Au4Nb [I4/mmm] was studied in DFT-r2SCAN, where its G-modulus equals 29.7 GPa, its Young modulus equals 83.9 GPa, its Poisson's coefficient ν equals 0.41, its ρ equals 16.7 g cm⁻³, its bulk modulus of elasticity equals 161 GPa and its universal anisotropy factor AU equals 1.4.
Within r2SCAN+U, alpha-lithium ferrophosphate is found to have a G-modulus of 50.9 GPa, a Young modulus of 131 GPa, a Poisson's coefficient ν of 0.28, a ρ of 3.60 g cm⁻³, a bulk modulus of elasticity of 99.0 GPa and a universal anisotropy factor AU of 0.21. In the lab, it shows a density of 3.6 g/cm³ (triphylite) and a bulk modulus of 99 GPa (olivine, powder, 300 K, equation of state from X-ray diffraction).
TiNiIr [P63/mmc] was studied in DFT-r2SCAN, where its G-modulus equals 109 GPa, its Young modulus equals 285 GPa, its Poisson's coefficient ν equals 0.31, its ρ equals 12.6 g cm⁻³, its bulk modulus of elasticity equals 251 GPa and its universal anisotropy factor AU equals 0.32.
Within DFT-r2SCAN, AgAl5S8 [F-43m] is found to have a G-modulus of 36.5 GPa, a Young modulus of 96.6 GPa, a Poisson's coefficient ν of 0.32, a ρ of 3.20 g cm⁻³, a bulk modulus of elasticity of 91.6 GPa and a universal anisotropy factor AU of 1.4. Experimentally, Ag0.5Al2.5S4 (alloy, spinel, Fd-3m) has a density of 3.26 g/cm³ (X-ray density).
Within r2SCAN+rVV10, Y8GeTe4Se3 [R-3m] is found to have a G-modulus of 42.3 GPa, a Young modulus of 106 GPa, a Poisson's coefficient ν of 0.26, a ρ of 5.99 g cm⁻³, a bulk modulus of elasticity of 72.6 GPa and a universal anisotropy factor AU of 1.4.
In4CdAs4Se [R3m] was studied in r2SCAN+rVV10, where its G-modulus equals 25.4 GPa, its Young modulus equals 66.5 GPa, its Poisson's coefficient ν equals 0.31, its ρ equals 5.60 g cm⁻³, its bulk modulus of elasticity equals 58.6 GPa and its universal anisotropy factor AU equals 0.79.
Within DFT-r2SCAN, InMg5Sr6 [Cmmm] is found to have a G-modulus of 14.2 GPa, a Young modulus of 35.0 GPa, a Poisson's coefficient ν of 0.24, a ρ of 2.92 g cm⁻³, a bulk modulus of elasticity of 22.2 GPa and a universal anisotropy factor AU of 2.2.
FeNiSb4 [P2/m] was studied in DFT-r2SCAN, where its G-modulus equals 46.3 GPa, its Young modulus equals 117 GPa, its Poisson's coefficient ν equals 0.26, its ρ equals 8.00 g cm⁻³, its bulk modulus of elasticity equals 72.3 GPa and its universal anisotropy factor AU equals 6.8. In the lab, Fe0.5Ni0.5Sb2 (alloy, loellingite, Pnnm) shows a density of 8.12 g/cm³.